Calculated properties

formula & system & method & result & lab value \\
\hline
CdI2 & sheet & r2SCAN & electron affinity 3.77 eV & - \\
paraelectric hexagonal yttrium manganite & +2% biaxial strain in the (10-10) plane & LDA+U & highest spin magnetic moment among all atomic sites 3.859 μB & unstrained YMnO3 (hexagonal, P63cm): ordered moment 3.24 μB (for Mn, 6 K, neutron powder diffraction) \\